Calculated properties

Compound & Space group & Case & Method & Remark & Theoretical widest band gap in the vicinity of the Fermi level [eV] & observed \\
\hline
In$_4$AlP$_5$ & Cm & point defect $\mathrm{Ru_{In}}$ (site 4 of 4), 1 of 12 replaced & PBE & doubtful & 0.211 & Al0.2In0.8P (P63mc): band gap = 1.8 eV (nanostructure, 300 K, broad cathodoluminescence peak assigned to the shell) \\